First-principles data

When Ni3PSn2Cl in #160 (uniaxial [11-20] strain of -1%) is calculated with PET-OMat-S (machine-learned potential), the cell volume per atom is 17 Å3/atom.
We ran PBEsol on ZrHf2SiO8 in #119 and found that its enthalpy of formation is -3.3 eV atom⁻¹.
We ran PET-OMat-S (machine-learned potential) on ordered MgS0.25Se0.25Te0.5 in #156 and found that its Voigt–Reuss–Hill shear modulus is 13.62 GPa, its Hill Young's modulus E_H is 36.65 GPa, its elastic tensor component C11 is 59.04 GPa, its elastic tensor component C12 is 32.17 GPa, its elastic tensor component C13 is 27.81 GPa and its elastic tensor component C33 is 61.95 GPa.
We ran RPBE on cesium fluorosilicate in #225 (constrained to the Rb2SiF6 lattice) and found that its calculated energy band gap is 7.2 eV.
We ran PBEsol on ordered Ti3Ga0.5Al0.5C in #123 and found that its cell volume per atom is 14 Å3/atom.
We ran PBE+D3(BJ) on BaZrTe6 in Amm2 (-3% biaxial strain in the (001) plane) and found that its cell volume per atom is 29 Å3/atom.
When MgS2 in #166 ([0001], [1-100] shear strain component = +3%) is calculated with PBEsol, the lowest q = 0 optical phonon frequency ν_opt (minus sign if imaginary) is 156.3 cm^-1.
Experimentally, Nb6C5 (C2/m) has a volume of 12.00 Å³/atom (diffraction). We ran LAK on monoclinic Nb6C5 and found that its cell volume per atom is 13 Å3/atom.
We ran PBEsol on Zr6Ba2BCl17 in #87 ((110) plane strained biaxially by +2.4%, remaining dimensions unchanged) (remark: doubtful) and found that its m_h* (harmonic average over directions) is 2.395 m0.
We ran PW91 on AuPtCs2H6 in #225 (remark: without LO-TO splitting) and found that its highest Γ-point phonon frequency is 1801 cm^-1.
We ran MACE-MPA-0 (machine-learned potential) on Sn6SSe3Te2 in #8 (constrained to the Ge6SSe3Te2 lattice) and found that its Voigt–Reuss–Hill shear modulus is 20.95 GPa, its Hill Young's modulus E_H is 58.02 GPa, its Voigt-Reuss-Hill Poisson ratio ν_VRH is 0.385, its longitudinal acoustic velocity (polycrystalline average) is 4.028 km s⁻¹, its speed of sound (shear waves, polycrystal) is 1.743 km s⁻¹ and its Debye temperature Θ_D from the average sound velocity is 201.0 K.
As measured, SiO2 (P3221) has a volume of 12.58 Å³/atom (298 K, diffraction). When silicon dioxide in #5 is calculated with PBE, the cell volume per atom is 18 Å3/atom.